First-principles data

Crystal, Symmetry, System, Theory, Remark, Net moment [μB per atom], experiment
RbVI2O8, P-1, -, r2SCAN meta-GGA, -, 0.00, -
FeSbSe₃, R3, "ε_[11-20] = +0.8%, uniaxial", DFT (PBEsol), -, 0.00, -
VOF, P21/c, +0.5% uniaxial strain along [001], DFT (PBEsol), -, 0.67, -
ScBi2FeO6, R3, +1% biaxial strain in the (0001) plane, PBE+U, -, 0.50, -
LiBaMn2F11, I4/mcm, -, r2SCAN meta-GGA, -, 0.40, -
SrCr2Nb2O9, Cmc21, -, r2SCAN meta-GGA, -, 0.43, -
AlCoNiPt, Pmmm, "ε_[001] = +2%, uniaxial", DFT (PBE), -, 0.45, -
HgMnSSe, P3m1, -, WC, not the ground state, 1.25, -
BiCsMn, P4/nmm, -, LAK, -, 0.00, -
CoAlNi2, R3m, -, DFT (PBEsol), -, 0.50, -
L12 Ni₃Pd, Pm-3m, -, WC, -, 0.60, "Ni0.75Pd0.25 (alloy, Fm-3m): saturation moment per atom = 0.59 μB"
NbO₄V, Pmn2₁, "ε_[010] = +1.5%, uniaxial", DFT (PBEsol), -, 0.32, -
murdochite-type MnNi₆O₈, -, -, DFT (PBE), not the ground state, 0.91, -
ferberite (iron(II) tungstate), -, "ε_[001] = +1.6%, uniaxial", DFT (PBE), -, 0.67, -
Mo₂S₇SeV₂, Pm, "-3% strain along [001], no Poisson relaxation", DFT-LDA, -, 0.00, -
SSe₃V₂, P3m1, same cell size and shape as Nb₂SSe₃, HSE06 hybrid DFT, -, 0.34, -
Cr₂LaO₆Y, R3, at 5 GPa, PBE0, -, 0.00, -
RuFeBr6, -, "sheet, +0.8% biaxial strain in its plane", HSE06 hybrid DFT, doubtful, 0.50, -
MnFePtNi, Pmmm, -, TPSS, -, 1.83, -
Mn2Ni2N, Cmmm, at 6 GPa, PW91, -, 1.20, -
EuRh₂Sn₄, Cmcm, -, PBE+U, -, 1.01, -
Ni₄Pt₃, Cm, moments aligned ferromagnetically, r2SCAN meta-GGA, -, 0.63, -
AlNa₂O₄V, C2/m, moments aligned ferromagnetically, HSE03, -, 0.25, -
Fe₂PdRu, P4/mmm, "(001) biaxial strain, ε = -0.8%", DFT (PBE), doubtful, 0.00, -
Co₃NZn, Pm-3m, -, r2SCAN meta-GGA, -, 0.73, -
AgPdTi₂, Pmm2, -, DFT-LDA, doubtful, 0.00, -
NbV3Se8, C2/m, -, HSEsol, -, 0.35, -
Fe₃Y, R-3m, "(0001) biaxial strain, ε = +2%", vdW-DF-cx, -, 1.25, unstrained Fe3Y (R-3m): saturation moment per atom = 1.25 μB
BaMn₂O₆Sr, Fm-3m, -, r2SCAN meta-GGA, not the ground state, 0.61, -
MnSe₂Zn, R3m, -, DFT (PBE), not the ground state, 1.25, -
NbO₆Pb₂Ti, P4/mmm, "+3% strain along [110], no Poisson relaxation", DFT (PBE), -, 0.00, -
FeNiPdPt, Pmm2, -, revPBE, -, 1.15, -